Calculated properties

CuGeO2 [Cmc21] | rev-vdW-DF2 | average volume per atom 11.7 Å³/atom
barium zirconium titanium oxide (Ba3ZrTi2O9) [Cmm2, no. 35] | SevenNet-0+D3(BJ) (machine-learned potential) | average volume per atom 13.8 Å³/atom
ordered RuGe0.25Si0.75 [R3, no. 146], under biaxial strain of +2.4% in the (11-20) plane | r2SCAN0 (remark: doubtful: the step to a band edge, which was taken from another method's bands, may not hold here) | calculated bandgap energy 1.29 eV
ordered Si0.5Ge0.25Sn0.25 [P3m1, no. 156], under biaxial strain of +2.4% in the (10-10) plane | SCAN | calculated bandgap energy 0.00 eV
HfSiO4 [F-43m, no. 216] | DFT (PBEsol) | average volume per atom 22.8 Å³/atom; vs lab value: HfSiO4 (I41/amd): volume 10.73 Å³/atom (diffraction)
ZrSi4C5 [R3m] | PET-OMat-S (machine-learned potential) (remark: without LO-TO splitting) | top zone-centre optical mode 878 cm-1
wurtzite GaN [P63mc], +3% biaxial strain in the (0001) plane, other dimensions held | DFT (PBE) (remark: doubtful) | total (electronic + ionic) dielectric constant 12.2; vs lab value: unstrained GaN (P63mc): static permittivity 9 (300 K)
tungsten selenide (WSe3) [P21/c, no. 14] | DFT (PBEsol) | lowest q = 0 optical phonon frequency ν_opt (minus sign if imaginary) 32.89 cm-1